With GW (G₀W₀@PBE), we obtain for B1 lithium chloride ((001) in-plane biaxial strain of -1%) a calculated energy band gap of 9.1 eV. Experimentally, unstrained LiCl (NaCl structure, Fm-3m) has a band gap of 9.4 eV.
Calculations on Pt3HfSi4 (space group Pm, monoclinic) (+2.4% axial strain in the [100] direction) with PBE yield a calculated energy band gap of 0.0 eV.
Calculations on Ti2SiGe (space group Pmmm, orthorhombic) (+3% biaxial strain in (001), no Poisson relaxation) with LDA yield a calculated energy band gap of 0.0 eV.
With WC, we obtain for rutile hafnium oxide (+3.6% axial strain in the [100] direction) a calculated energy band gap of 3.9 eV. In the lab, unstrained HfO2 (monoclinic, P21/c) shows a band gap of 5.7 eV.
With PBEsol, we obtain for AlGaO3 (space group Pmn2_1, orthorhombic) a calculated energy band gap of 2.5 eV. Experiment gives AlGaO3 (alloy, R-3c) a band gap of 6.45 eV (film, XPS energy-loss onset).
Calculations on chromium trioxide (CrO3) (space group Ama2, orthorhombic) ((010) in-plane biaxial strain of +1.6%) with r2SCANh yield a calculated energy band gap of 2.9 eV. When unstrained CrO3 (Ama2) is measured, the optical gap is 2.0 eV.
Calculations on Ca2Y2CBi2 (space group P-6m2, hexagonal) with PBE yield a calculated energy band gap of 0.0 eV.
With r²SCAN, we obtain for Pb2TiTaO6 (space group Fm-3m) (at 4 GPa) a calculated energy band gap of 0.0 eV.
Calculations on AlGaSc2N4 (space group P3m1, trigonal) with PBE yield a calculated energy band gap of 2.8 eV.
Calculations on GaAl5N6 (space group P31m) (+2% biaxial strain in the (11-20) plane, other dimensions held) with HSE06@PBE yield a calculated energy band gap of 4.6 eV.
With PBEsol, we obtain for PbK4O4 (space group P-1, triclinic) a calculated energy band gap of 1.8 eV.
Calculations on manganese selenide (MnSe) (space group I-4m2, tetragonal) ((110) in-plane biaxial strain of +1%) with SCAN yield a calculated energy band gap of 1.6 eV. When unstrained MnSe (NaCl type, Fm-3m) is measured, the band gap is 2.5 eV.
With optB88-vdW, we obtain for Al4SeS3 (space group P3m1, trigonal) (in the unit cell of Ga4SeS3) a calculated energy band gap of 1.2 eV.
With PBEsol, we obtain for Al5WTi2 (space group Pmm2, orthorhombic) ((001) in-plane biaxial strain of -1%) a calculated energy band gap of 0.0 eV.
Calculations on cuprite (cuprous oxide) with rSCAN yield a calculated energy band gap of 0.8 eV. Measurements on Cu2O (Pn-3m) find a band gap of 2.17 eV (cubic, 298 K).
With LDA, we obtain for HgPb2Se3 (space group P-3m1, trigonal) a calculated energy band gap of 0.0 eV.
Calculations on Mg3Zn5Te8 (space group Pmm2) (Pmm2 order with 58% unlike pairs) with HSE06@PBE yield a calculated energy band gap of 2.4 eV.
Calculations on a sheet of WSnTe4 with PBE yield a calculated energy band gap of 0.0 eV.
Calculations on orthorhombic zinc germanium nitride with GLLB-SC yield a calculated energy band gap of 3.1 eV. Experiment gives it a band gap of 3.4 eV (photoluminescence).
Calculations on RbKMg2F6 (space group P4/mmm) with PBE yield a calculated energy band gap of 6.7 eV.
Calculations on Ge2ScSbTe5 (space group R3m) with r2SCAN+rVV10 yield a calculated energy band gap of 0.0 eV.
With HSE06@PBE, we obtain for RbNa3F4 (space group Cmmm, orthorhombic) a calculated energy band gap of 7.5 eV.
With PBEsol, we obtain for niobium phosphide (NbP) (space group I4_1md, tetragonal) ((110) in-plane biaxial strain of -1.5%) a calculated energy band gap of 0.0 eV. Measurements on unstrained NbP (I41md) find a band gap of 0 eV (a metal, no gap).
Calculations on Sr2TiRuO6 (space group P4/mmm) (+1.2% biaxial strain in the (100) plane) with r²SCAN yield a calculated energy band gap of 0.0 eV.